Within PBEsol, a (10-10)-oriented Nb5Mo4 surface in #164 (7.8 Å film) is found to have a work function of 3.89 eV. A neutral Ga vacancy (next to 8 Ga and 4 Hf) in Hf2MoGa5 in I4/mmm (32-atom cell) was studied in HSE06, where its density of states within about 0.4 eV of the Fermi level equals 0.378 states/eV per atom. The Sn_Rh defect in a sheet of RhSbS3 (1 in 8) was studied in r2SCAN+rVV10, where its substitution energy equals 0.63 eV. Within r2SCAN+SOC, HfTi3Cu2 in #99 is found to have a theoretical band gap of 0.00 eV. A neutral Li interstitial in NaIn2GaF6 in Fm-3m (40-atom cell, from the pure elements) was studied in r2SCAN+SOC (remark: doubtful: this method may have relaxed the cell to another structure than the given one), where its formation energy equals 0.27 eV. Within PBEsol, Pt3Ni5 in #65 is found to have a density of states within about 0.4 eV of the Fermi level of 1.510 states/eV per atom, a spin polarisation near the Fermi level of -42.69 % and a largest spin moment on one atom of 0.700 μB. DyFe4Cu3O12 in #204 was studied in PBEsol, where its lattice constant a equals 7.087 Å. Measurements on DyFe4Cu3O12 (Im-3) find a = 7.314 Å (300 K, diffraction). Within MACE-MPA-0 (machine-learned potential), In4AlP4Sb in #8 is found to have an elastic constant C44 of 21.26 GPa, a Poisson's ratio (Hill average) of 0.329, a Vickers hardness (empirical estimate) of 3.738 GPa, a longitudinal speed of sound in a polycrystal of 4.636 km/s, a transverse speed of sound in a polycrystal of 2.342 km/s and an elastic Debye temperature of 260.8 K. Within HISS, a (11-20) surface slab of Ba4CaTe5 (about 10 Å thick ({110} on the underlying cubic axes)) is found to have a theoretical band gap of 2.46 eV. Within GAM, Si substituting for Pt in L10 NiPt in P4/mmm (1 in 16) (remark: doubtful: it includes the strain energy of another functional's geometry) is found to have a substitution energy of -2.08 eV. Within HSE06, In substituting for Ge in TiMoSiGe in Pmm2 (1 in 8) is found to have a density of states within about 0.4 eV of the Fermi level of 0.458 states/eV per atom. C15 TiCo2 in Fd-3m was studied in HISS, where its density of states within about 0.4 eV of the Fermi level equals 0.827 states/eV per atom. Within PBEsol, the Fe_Co defect in NbVCo2 in #123 (1 in 16) (remark: doubtful: the cells may be in different spin or electronic states, so their differences needn't come from the stated change) is found to have a spin polarisation near the Fermi level of 3.11 %, a net spin moment of the cell of 1.5 μB and a largest spin moment on one atom of 0.619 μB. The Br_S defect (next to 3 Hf and 3 Zr) in HfZr3C2S2 in #156 (1 in 8) was studied in r2SCAN, where its substitution energy equals 2.32 eV. ScCuSe2 in #164 was studied in r2SCAN, where its theoretical band gap equals 0.39 eV. a (001)-oriented PoSe3 surface in #229 (17.6 Å film) was studied in r2SCAN, where its density of states within about 0.2 eV of the Fermi level equals 0.573 states/eV per atom. The V_Cu^{0} defect in CuI2O6 in #11 (36-atom cell, from the pure elements) was studied in MACE-MPA-0 (machine-learned potential) (remark: doubtful: it includes the strain energy of another functional's geometry), where its formation energy equals 2.43 eV. a (11-20)-oriented La2CoSi surface in #160 (4.0 Å film) was studied in PBEsol, where its work function equals 3.22 eV. a (100)-oriented Rh2AsBi surface in #14 (7.6 Å film) was studied in HSE06, where its work function equals 4.38 eV. a (110)-oriented RuIr surface in #141 (5.4 Å film) was studied in LDA (remark: doubtful: it includes the strain energy of another functional's geometry), where its surface energy equals 3.80 J/m2. RaPtBr2Cl4 in C2 was studied in r2SCAN, where its volume equals 28.8 Å³/atom. Within HSE06, the (110) surface of ZrCoNiSn in F-43m (6.6 Å film) is found to have a theoretical band gap of 0.00 eV. The Cl_S defect (site 2 of 4) in TaMoS2Te2 in #156 (1 in 12) was studied in rVV10, where its lattice constant a equals 3.486 Å, its lattice constant c equals 26.53 Å, its mean distance from the doped site to its 3 nearest neighbours equals 2.610 Å and its change in volume per atom equals 0.482 %. Within r2SCAN-L, the Zn_Pd defect in PdAl in #198 (1 in 16) (remark: doubtful: it includes the strain energy of another functional's geometry) is found to have a substitution energy of 1.24 eV. Within PET-OMat-S (machine-learned potential), Sc8Ru6CoRh in #65 is found to have a transverse speed of sound in a polycrystal of 2.608 km/s and an elastic Debye temperature of 342.8 K. a (11-20)-oriented InBP2 surface in #156 (5.4 Å film) was studied in r2SCAN+SOC, where its ionization potential equals 4.99 eV. Within r2SCAN, the V_N^{0} defect (next to 2 Al and 3 Mg) in Mg3InAlN4 in #9 (36-atom cell) is found to have a mean outward shift of the defect site's first shell of neighbours of 0.157 Å and a largest shift of a host atom of 0.357 Å. a (110)-oriented In2GeS surface in #122 (8.5 Å film) was studied in HSE06, where its ionization potential equals 5.09 eV. Within MVS, the V_Ta^{0} defect in Ta2W9Mo in #139 (24-atom cell) is found to have a density of states within about 0.4 eV of the Fermi level of 0.481 states/eV per atom. a (100)-oriented LaPt2Zn4 surface in #136 (11.3 Å film) was studied in HSE06, where its work function equals 3.98 eV. Within PBEsol, Zn3Si2GeC3S3 in P31m is found to have a longitudinal speed of sound in a polycrystal of 7.318 km/s, a transverse speed of sound in a polycrystal of 4.272 km/s and an elastic Debye temperature of 582.5 K. Within HSE06, the V_Rh^{0} defect in Y4Ru3Rh in #123 (32-atom cell, from the pure elements) (remark: doubtful: it includes the strain energy of another functional's geometry) is found to have a formation energy of 2.11 eV.